Simulation summary

Ca8Mn7Si17O48 (P1) by r2SCAN+U => atomic volume 11.7 A^3/atom
Pd5Zn21 (Fmm2) by r²SCAN => atomic volume 14.1 A^3/atom
Cr2VBO6 (P2_1/c) by r²SCAN => atomic volume 9.3 A^3/atom
ZnInGaSnN4 (P-42_1m) by r²SCAN => atomic volume 13.5 A^3/atom
Ba2NiIrO6 (P3m1) by r2SCAN+U => atomic volume 13.5 A^3/atom
Pa3P4 (I-43d) by r²SCAN => atomic volume 20.4 A^3/atom [lab value: volume = 20.00 Å³/atom (diffraction)]
FeSi5(P2O7)6 (P-1) by r²SCAN => atomic volume 11.6 A^3/atom
CaAg2SiS4 (I222) by r2SCAN+rVV10 => atomic volume 20.8 A^3/atom
Cd31ReTe24Se8 (Cmm2) by r2SCAN+rVV10 => atomic volume 32.8 A^3/atom
Sc4SeS4 (C222_1) by r²SCAN => atomic volume 20.4 A^3/atom
BaCaSn2 (Pmn2_1) by r²SCAN => atomic volume 34.8 A^3/atom
Hf3Si21N32 (P-6) by r²SCAN => atomic volume 10.8 A^3/atom
Ag2CdGeS4 (Pc) by r2SCAN+rVV10 => atomic volume 22.7 A^3/atom
Cu2TaPdTe4 (P-42m) by r²SCAN => atomic volume 27.1 A^3/atom
KGaSi2Te6 (I4/mcm) by GGA-PBEsol => atomic volume 34.6 A^3/atom
Li2MnTe2 (P-3m1) by r²SCAN => atomic volume 23.5 A^3/atom